Simulation summary

* ordered Si0.5Ge0.25Sn0.25 (Cm), -1.2% uniaxial strain parallel to [100]: DFT (LDA) average volume per atom 23.3 Å3/atom
* PdAu3Sn (P3m1), (0001) in-plane biaxial strain of -2.25%, no out-of-plane cell relaxation: DFT (PBE) density of states within about 0.2 eV of the Fermi energy 0.427 states/eV per atom, strain energy E_s 16.84 meV/atom, average in-plane stress (tensile positive) -6.116 GPa
* CoNi2Ge6 (I4/mmm): DFT (PBEsol) density of states within about 0.2 eV of the Fermi energy 0.406 states/eV per atom
* Pb2FeTaO6 (Fm-3m), +3% uniaxial strain parallel to [111]: vdW-DF-C09 (remark: not the ground state) magnetization M 0.50 μ_B/atom
* Mg3In3Si2 (Pm), ε_biax = -3.6% in the (001) plane: DFT (PBE) average volume per atom 22.1 Å3/atom
* TaNb2WRu2 (P4mm), ε_biax = +1.5% in the (110) plane: DFT (r2SCAN) average volume per atom 16.4 Å3/atom
* coloradoite (HgTe): rSCAN (remark: doubtful: it includes the strain energy of another functional's geometry) total energy with respect to the P3221 structure -59.02 meV/atom
* K4PtPdC4 (P-3m1): PET-OMat-S (machine-learned potential) shear modulus (VRH average) 16.45 GPa, Young's modulus (Voigt–Reuss–Hill average) 42.91 GPa, elastic stiffness c11 38.14 GPa, elastic stiffness c12 16.33 GPa, elastic stiffness c13 9.63 GPa, elastic stiffness c33 276.4 GPa
* RuNiAgAl (F-43m): DFT (PBE) density of states within about 0.2 eV of the Fermi energy 1.089 states/eV per atom, ⟨v_F⟩ 2.556 10⁵ m/s, shear modulus (VRH average) 40.38 GPa, Young's modulus (Voigt–Reuss–Hill average) 112.0 GPa, elastic stiffness c11 185.5 GPa, elastic stiffness c12 155.8 GPa
* vacancy-ordered double perovskite Cs2HfCl6: DFT (r2SCAN) computed min. direct gap 4.699 eV [expt.: optical gap = 5.6 eV (powder, photoluminescence excitation maximum of the intrinsic 375 nm emission)]
* HfTaNb2Si4 (Pmmm), at a pressure of 20 GPa: DFT (PBEsol) computed bandgap energy 0.00 eV
* hexagonal HfB2: DFT (LDA) density of states within about 0.2 eV of the Fermi energy 0.102 states/eV per atom